Simulation summary

PBE0@PBE run on 14H-silicon carbide, +2% biaxial strain in the (0001) plane finished: computed band gap = 3.27 eV [experiment: unstrained SiC (6H, P63mc): band gap = 3.0 eV (UV-Vis-NIR transmission)]
GW (G0W0@PBE) run on trigonal Te (P3121), +1% biaxial strain in the (0001) plane finished: computed band gap = 0.56 eV [experiment: unstrained Te (hexagonal, P3121): band gap = 0.33 eV]
r2SCAN run on monoclinic Ta₃Si₄C₅Ge₂ (Cm) finished: computed band gap = 0.00 eV
r²SCAN+rVV10 run on hexagonal MoWS₂Te₂ (P-6m2), +1% biaxial strain in the (10-10) plane finished: computed band gap = 0.00 eV
HSE06@PBE run on orthorhombic HfPbSr₂O₆ (Pmm2) finished: computed band gap = 1.81 eV
PW91 run on Cu3TeS3Cl (R3m) finished: computed band gap = 0.68 eV
WC run on orthorhombic Sr₂OCl₂ (Cmmm) finished: computed band gap = 3.28 eV
TPSS run on rhombohedral FeMnO₃ (R3c) (remark: not the ground state) finished: computed band gap = 0.00 eV